DFT results

compound & space group & case & method & remark & result & experiment \\
\hline
Fe2RuSc3Si3 & Amm2 & -2.4% equibiaxial strain in (001) & DFT (PBEsol) & - & DOS near EF (about ±0.2 eV) 0.416 states/eV per atom; electron spin polarization in an energy window around EF 16.19 %; largest local magnetic moment (spin contribution) 0.313 μB; strain energy 15.30 meV per atom; ⟨σ∥⟩ (tension positive) -7.092 GPa & - \\
Mn2CoPt2Pd3 & Amm2 & on the lattice of Mn2CoPt2Ni3 & DFT (PBEsol) & - & DOS near EF (about ±0.2 eV) 1.067 states/eV per atom; electron spin polarization in an energy window around EF 42.31 %; largest local magnetic moment (spin contribution) 3.131 μB & - \\
CuP2U & I4/mmm & +4.5% equibiaxial strain in (001) & AM05 & - & DOS near EF (about ±0.2 eV) 1.520 states/eV per atom; electron spin polarization in an energy window around EF 64.60 %; largest local magnetic moment (spin contribution) 1.306 μB & - \\
MnGe & P213 & -1% biaxial strain in the (111) plane & hybrid DFT (HSE06) & - & DOS near EF (about ±0.2 eV) 0.364 states/eV per atom; electron spin polarization in an energy window around EF -15.29 %; largest local magnetic moment (spin contribution) 3.050 μB & unstrained MnGe (B20 cubic, P213): ordered moment 1.83 μB (for Mn, 10 K, neutron powder diffraction) \\
Pd2RuSi4 & R-3m & - & SG4 & - & DOS near EF (about ±0.2 eV) 0.376 states/eV per atom & - \\
AsPd2Rh2Sb & P4mm & uniaxial [110] strain of +2%, laterally clamped & DFT (r2SCAN) & - & DOS near EF (about ±0.2 eV) 0.152 states/eV per atom; strain energy 4.535 meV per atom; axial stress under uniaxial loading (tensile positive) 4.218 GPa & - \\
CoNi & R-3m & at 9 GPa & DFT (r2SCAN) & - & DOS near EF (about ±0.2 eV) 0.972 states/eV per atom; Fermi velocity averaged over the Fermi surface 3.874 10⁵ m/s; electron spin polarization in an energy window around EF -73.45 %; largest local magnetic moment (spin contribution) 1.846 μB & CoNi (alloy, Fm-3m) at ambient pressure: ordered moment 1.8 μB (for Co, neutron diffuse scattering) \\
Mn4NiC2As & P-6m2 & - & DFT (PBEsol) & - & DOS near EF (about ±0.2 eV) 0.735 states/eV per atom; electron spin polarization in an energy window around EF -9.69 %; largest local magnetic moment (spin contribution) 2.056 μB & - \\
Sr2Pt3AuGa4 & P-4m2 & on the lattice of Sr2Pt3AuSn4 & DFT (r2SCAN) & doubtful & DOS near EF (about ±0.2 eV) 0.452 states/eV per atom & - \\
AlCaGaPt2 & P4/nmm & - & DFT (PBEsol) & - & DOS near EF (about ±0.2 eV) 0.397 states/eV per atom; Hill-averaged shear modulus GH 40.07 GPa; Young's modulus (Voigt–Reuss–Hill average) 108.2 GPa; C11 145.8 GPa; C12 103.4 GPa; C13 99.71 GPa & - \\
chalcopyrite CuTe2Tl & - & - & DFT (LDA) & - & DOS near EF (about ±0.2 eV) 0.104 states/eV per atom & - \\
Al4NiPt2Ru & Cmmm & - & WC & - & DOS near EF (about ±0.2 eV) 0.341 states/eV per atom & - \\
Ge4Nb3Ti3 & Amm2 & -1% equibiaxial strain in (001) & DFT (r2SCAN) & - & DOS near EF (about ±0.2 eV) 0.353 states/eV per atom; strain energy 3.202 meV per atom; ⟨σ∥⟩ (tension positive) -3.094 GPa & - \\
Cu4Rh & I4/m & - & vdW-DF-cx & - & DOS near EF (about ±0.2 eV) 0.485 states/eV per atom & - \\
ordered Ti1.5Hf1.5V & Immm & - & DFT (PBEsol) & - & DOS near EF (about ±0.2 eV) 1.824 states/eV per atom & - \\
CuAgNi2Al2 & Amm2 & - & r²SCAN+rVV10 & - & DOS near EF (about ±0.2 eV) 0.436 states/eV per atom & - \\
PtSn4 & Ccce & +1% uniaxial strain along [100], other dimensions held & rVV10 & - & DOS near EF (about ±0.2 eV) 0.325 states/eV per atom & - \\
A15 AuV3 & Pm-3n & +0.75% equibiaxial strain in (111) & optB88-vdW & - & DOS near EF (about ±0.2 eV) 1.785 states/eV per atom & - \\
bcc iron & - & -2.4% [111] uniaxial strain & TPSS & - & DOS near EF (about ±0.2 eV) 0.847 states/eV per atom; Fermi velocity averaged over the Fermi surface 4.298 10⁵ m/s; electron spin polarization in an energy window around EF 44.02 %; largest local magnetic moment (spin contribution) 2.269 μB & unstrained Fe (Im-3m): ordered moment 2.2 μB (for Fe, polarized neutron diffraction) \\
AgCu5Ni2 & C2/m & +2% equibiaxial strain in (010) & DFT (PBEsol) & doubtful: the average over energy may be far from the value at the Fermi level itself, and can even change the other way & DOS near EF (about ±0.2 eV) 0.558 states/eV per atom & - \\
AgCrPd2 & P4/mmm & at 16 GPa & AM05 & - & DOS near EF (about ±0.2 eV) 0.780 states/eV per atom; Fermi velocity averaged over the Fermi surface 2.989 10⁵ m/s; electron spin polarization in an energy window around EF 81.28 %; largest local magnetic moment (spin contribution) 3.022 μB & - \\
Nb3S5Se & P3m1 & - & r²SCAN+D3(BJ) & - & DOS near EF (about ±0.2 eV) 0.925 states/eV per atom & - \\
GeNi2Pt2Si & P4mm & - & hybrid DFT (HSE06) & - & DOS near EF (about ±0.2 eV) 0.096 states/eV per atom; Hill-averaged shear modulus GH 72.02 GPa; Young's modulus (Voigt–Reuss–Hill average) 194.7 GPa; C11 276.4 GPa; C12 196.2 GPa; C13 165.3 GPa & - \\
AsSeTa & Immm & - & vdW-DF3-opt1 & - & DOS near EF (about ±0.2 eV) 0.513 states/eV per atom & - \\
CrB-type manganese monoboride & - & +1% equibiaxial strain in (001) & DFT (LDA) & - & DOS near EF (about ±0.2 eV) 0.812 states/eV per atom; Fermi velocity averaged over the Fermi surface 2.306 10⁵ m/s; electron spin polarization in an energy window around EF 27.11 %; largest local magnetic moment (spin contribution) 1.550 μB & - \\
TaIrCo4 & F-43m & - & BLYP & - & DOS near EF (about ±0.2 eV) 1.668 states/eV per atom; electron spin polarization in an energy window around EF -56.55 %; largest local magnetic moment (spin contribution) 1.213 μB & - \\
AgGa3Zr2 & R-3m & - & DFT (r2SCAN) & - & DOS near EF (about ±0.2 eV) 0.512 states/eV per atom & - \\
Al2CIn & P6_3/mmc & - & DFT (r2SCAN) & - & DOS near EF (about ±0.2 eV) 0.117 states/eV per atom & - \\
InMnRh2 & P4/mmm & - & WC & - & DOS near EF (about ±0.2 eV) 0.587 states/eV per atom; Fermi velocity averaged over the Fermi surface 2.953 10⁵ m/s; electron spin polarization in an energy window around EF 46.82 %; largest local magnetic moment (spin contribution) 3.546 μB; spin-orbit-induced magnetic anisotropy energy (positive for an easy axis) 0.025 meV per atom; MAE density (easy axis if positive) 0.269 MJ/m³ & - \\
RuIrO4 & Cmmm & +3% uniaxial strain along [010] & DFT (LDA) & - & DOS near EF (about ±0.2 eV) 0.504 states/eV per atom & - \\
CoFeTi2 & P4/mmm & with the lattice vectors of Ti2FeIr & mBEEF & doubtful & DOS near EF (about ±0.2 eV) 0.470 states/eV per atom; Fermi velocity averaged over the Fermi surface 4.619 10⁵ m/s; electron spin polarization in an energy window around EF 44.59 %; largest local magnetic moment (spin contribution) 1.515 μB & - \\
BaCu2Si & Pmmn & - & DFT (PBEsol) & - & DOS near EF (about ±0.2 eV) 0.398 states/eV per atom & - \\